DFT results

Q: What does r²SCAN give for a sheet of VSnSe4 (C2/m) (2 layers)?
A: The net magnetic moment is 0.18 μB per atom.

Task: estimate the PBEsol+SOC result for monoclinic Hf<sub>2</sub>Ti<sub>3</sub>MoN<sub>6</sub> (Cm) (remark: doubtful: it includes the strain energy of another functional's geometry).
Answer: formation energy -1.64 eV per atom

Q: What does GGA-PBE give for a neutral Mo-on-Te antisite defect (Mo<sub>Te</sub>) (next to 3 Mo) in trigonal ordered W<sub>0.5</sub>Mo<sub>0.5</sub>SeTe (P3m1) (24-atom supercell, elemental reference states) (remark: doubtful: it includes the strain energy of another functional's geometry)?
A: The formation energy is 3.85 eV.

Q: What does GGA-PBE give for the (11-20) surface of Ga3Al2P2As3 (R3m) (8.0 Å film)?
A: The mean distance to the nearest neighbour is 2.409 Å, the distance between the film's outermost nuclei is 6.698 Å and the shortest distance between two atoms is 2.331 Å.

Q: What does PET-OMat-S (machine-learned potential) give for orthorhombic NbW<sub>2</sub> (010) (Cmmm) (6.8 Å slab)?
A: The surface energy is 2.88 J/m².

Q: What does GGA-PBEsol give for orthorhombic TlInS<sub>2</sub> (I222)?
A: The highest zone-centre vibration of the computed cell is 314.8 cm⁻¹.

Task: estimate the SevenNet-0 (machine-learned potential) result for tetragonal MnCuInAl (110) (P4mm) (8.4 Å slab).
Answer: surface energy 0.91 J/m²

Q: What does PET-OMat-S (machine-learned potential) give for the (11-20) surface of HfNbN2 (P-6m2) (9.1 Å film)?
A: The surface energy is 2.08 J/m².

Task: estimate the HSE06@PBE result for a two-dimensional structure of CdI2-type HfS<sub>2</sub> (number of layers: 5).
Answer: electron affinity 4.88 eV

Task: estimate the MACE-MPA-0 (machine-learned potential) result for monoclinic ordered Zr<sub>0.5</sub>Ti<sub>0.5</sub>O<sub>2</sub> (010) (P2<sub>1</sub>/m) (7.2 Å slab).
Answer: surface energy 0.62 J/m²

Task: estimate the GGA-PBEsol result for tetragonal Li<sub>2</sub>CaSiO<sub>4</sub> (100) (I-42m) (10.1 Å slab).
Answer: electron affinity 2.96 eV

Task: estimate the LAK result for Ga incorporated on the Si sublattice (Ga<sub>Si</sub>) (site 2 of 2) in hexagonal Pd<sub>2</sub>Si (Ga doping level: 11.1%).
Answer: density of states within about 0.4 eV of the Fermi level 0.244 states/eV per atom

Q: What does HSE06@PBE give for a two-dimensional structure of trigonal ordered InSe<sub>0.5</sub>S<sub>0.5</sub> (P3m1) (number of layers: 2)?
A: The calculated band gap is 1.80 eV.

Q: What does GGA-PBE give for Ir incorporated on the Co sublattice (Ir<sub>Co</sub>) in trigonal CoCuGa<sub>3</sub> (P3m1) (1 of 6 replaced)?
A: The lattice constant a is 4.150 Å, the lattice constant c is 4.980 Å, the mean distance from the doped site to its 11 nearest neighbours is 2.643 Å and the change in volume per atom is 1.827 %.

Task: estimate the HSE result for 2H-GaSb.
Answer: calculated band gap 0.74 eV
When GaSb (P63mc) is measured, the band gap is 0.84 eV (nanostructure, monochromated valence EELS onset).

Task: estimate the HSE06@PBE result for SnSi5C6 (P3m1).
Answer: calculated widest gap near the Fermi level 1.770 eV and calculated gap between filled and empty levels 1.770 eV